DFT results

The neutral point defect Ar$_{\mathrm{i}}$ in trigonal CaPt$_3$B (space group P$\bar{3}$1m) (supercell size: 30 atoms, reference: pure elements) was studied in rMS-RPBEl (remark: doubtful: it includes the strain energy of another functional's geometry), where its formation energy equals 8.3 eV.
Within OFR2, the (0001) surface of Sc4Ir2Rh (space group R-3m) (21.9 Å film) (remark: doubtful: it includes the strain energy of another functional's geometry) is found to have a surface energy of 1.2 J/m².
When undoped AgInS2 (I-42d) is measured, the band gap is 1.87 eV (300 K). The point defect Tl$_{\mathrm{In}}$ in tetragonal silver indium disulfide (1/8 substitution) was studied in r2SCAN+rVV10, where its computed widest gap near the Fermi level equals 0.598 eV and its computed gap between filled and empty levels equals 0.598 eV.
trigonal TiWP$_2$ (space group P$\bar{3}$m1) was studied in HSEsol, where its computed band gap equals 0.0 eV.
Within r2SCAN+D3(BJ), the point defect Zn$_{\mathrm{Ga}}$ in hexagonal BaGaBO$_3$F$_2$ (space group P6$_3$/m) (1/6 substitution) is found to have a net spin moment of the cell of 1 μB and a largest spin moment on one atom of 0.125 μB.
orthorhombic SrAl$_4$Ga$_2$ (space group Pmm2) was studied in GGA-PBEsol, where its density of states within about 0.4 eV of the Fermi level equals 0.306 states/eV per atom.
Within r2SCAN+D3(BJ)-ATM, a neutral V vacancy in MgVO2 (space group C2/m) (32-atom cell) (remark: doubtful: the moment doesn't fit the electron count, so bands are partly filled on this k-mesh) is found to have a net spin moment of the cell of 2.623 μB and a largest spin moment on one atom of 2.132 μB.
Within HISS, Ti5WZn2 (space group I4/mmm) is found to have a density of states within about 0.2 eV of the Fermi level of 0.662 states/eV per atom.
The point defect Ag$_{\mathrm{Pd}}$ in rhombohedral Pd$_2$Sn$_4$Sb (space group R$\bar{3}$m) (1/8 substitution) was studied in HSE, where its substitution energy equals 1.5 eV.
As substituting for S (5-fold site) in SrSnS3 (space group Cmcm) (1 in 18) was studied in TASK, where its net spin moment of the cell equals 1 μB and its largest spin moment on one atom equals 0.434 μB.
Within vdW-DF-cx, OsO2Br2 (space group Fmmm) (remark: doubtful: the average over energy may be far from the value at the Fermi level itself, and can even change the other way) is found to have a density of states within about 0.4 eV of the Fermi level of 0.686 states/eV per atom.
Within MVS, the neutral point defect V$_{\mathrm{Ag}}$ (11-fold site) in rhombohedral BaAg$_8$Te$_6$ (space group R$\bar{3}$) (30 atoms per supercell) is found to have a density of states within about 0.4 eV of the Fermi level of 0.545 states/eV per atom.
Within HSE, a rhombohedral Ga$_2$AlBAs$_4$(11$\bar{2}$0) slab (space group R3m) (5.8 Å thick layer) is found to have a computed smallest direct gap of 0.727 eV.
a hexagonal scandium monoselenide(11$\bar{2}$0) slab (space group P6$_3$/mmc) (7.5 Å thick layer) was studied in GGA-PBEsol, where its mean distance to the nearest neighbour equals 2.637 Å, its distance between the film's outermost nuclei equals 5.944 Å and its shortest distance between two atoms equals 2.595 Å.
Within r²SCAN, Sr8Sb5Te (space group I-4) is found to have a density of states within about 0.4 eV of the Fermi level of 0.563 states/eV per atom.
The point defect Al$_{\mathrm{In}}$ (4-fold site) in triclinic indium sesquitelluride (space group P1) (1/14 substitution) was studied in rMS-RPBEl (remark: doubtful: it includes the strain energy of another functional's geometry), where its substitution energy equals -0.4 eV.
Within HSE, the (11-20) surface of CaCdPH (space group P63mc) (4.2 Å film) is found to have an electron affinity of 2.3 eV.
Within PET-MAD-S 1.6 (machine-learned potential), the neutral point defect V$_{\mathrm{Ge}}$ (site 6 of 8) in orthorhombic SnGe$_8$Si$_3$ (space group Pmm2) (supercell size: 24 atoms, reference: pure elements) is found to have a formation energy of 1.9 eV.
Within HISS, the (001) surface of LiGaSi2O6 (space group C2/c) (9.9 Å film) is found to have a computed smallest direct gap of 5.093 eV.
Within HSE, a (11-20) film of TaWC$_2$ (roughly 7 Å in thickness, outermost Ta sites occupied by Nb) is found to have a work function of 4.1 eV.
tetragonal WPtNi$_2$ (space group I$\bar{4}$m2) was studied in HSE (remark: doubtful: it includes the strain energy of another functional's geometry), where its formation energy equals -0.1 eV per atom.
The point defect Pt$_{\mathrm{Ni}}$ in tetragonal TiNi$_2$Cu (space group P4/mmm) (Pt doping level: 12.5%) was studied in r²SCAN, where its density of states within about 0.4 eV of the Fermi level equals 0.471 states/eV per atom.
The (100) surface of Pd3Au3Cu2 (space group Immm) (7.8 Å film) was studied in rev-vdW-DF2, where its work function equals 5.4 eV.
orthorhombic ZrCuGa (space group Imm2) was studied in MS-B86bl, where its density of states within about 0.4 eV of the Fermi level equals 0.618 states/eV per atom.